GLLB-SC gives HgCdSnSe₂S₂ (space group C2) (keeping the HgZnSnSe₂S₂ lattice) a theoretical minimum vertical band gap of 1.510 eV.
As measured, RbH (Fm-3m) has an optical gap of 4.91 eV (at an unstated temperature, by optical transmission). HSE06 gives rock-salt RbH a theoretical minimum vertical band gap of 3.586 eV.
HSE06 gives ordered Ca₀.₅Sr₀.₅TiO₃ (space group P4mm) a theoretical minimum vertical band gap of 4.019 eV.
PBEsol predicts that MgGe2ZnO4 (space group P3m1) has a theoretical minimum vertical band gap of 0.873 eV.
r2SCAN predicts that ordered Sc₀.₇₅In₀.₂₅N (space group R3̄m) has a theoretical minimum vertical band gap of 2.034 eV.
HSE06 predicts that a two-dimensional crystal of CaO has a theoretical minimum vertical band gap of 3.585 eV.
HSE06@PBE gives Pb₂AsI (space group Amm2) (at 1 GPa) a theoretical minimum vertical band gap of 0.670 eV.
When unstrained AlSb (zincblende, F-43m) is measured, the smallest direct gap is 2.3 eV (0 K, at zone centre). PBEsol+SOC gives wurtzite AlSb (biaxially strained by +2.4% in the (0001) plane) a theoretical minimum vertical band gap of 0.290 eV.
PBEsol gives LuAlO₃ (space group R32) (keeping the GaAlO₃ lattice) a theoretical minimum vertical band gap of 5.486 eV.
HSE06@PBE predicts that Na₂H₂SbCl (space group Pm) (at 1 GPa) has a theoretical minimum vertical band gap of 1.587 eV.
r2SCAN gives half-Heusler TaFeSb a theoretical minimum vertical band gap of 1.716 eV.
HSE06@PBE predicts that YLuAl₂O₆ (space group P3̄m1) (biaxially strained by +1.6% in the (101̄0) plane) has a theoretical minimum vertical band gap of 5.483 eV.
In experiments on ZnO (F-43m), the band gap is 3.27 eV (zinc blende). rSCAN predicts that zinc-blende ZnO has a theoretical minimum vertical band gap of 1.153 eV.
HSE06 gives PI₃ (space group R3̄) (uniaxially strained by -1.5% along [11̄00]) a theoretical minimum vertical band gap of 2.885 eV.
HSE06@PBE gives CO2 (space group Ima2) a theoretical minimum vertical band gap of 9.633 eV.
In experiments on unstrained SiO2 (P42/mnm), the optical gap is 8.75 eV (single crystal, 290 K, optical absorption threshold). PBE predicts that high cristobalite (SiO₂) (biaxially strained by +1% in the (110) plane) has a theoretical minimum vertical band gap of 5.262 eV.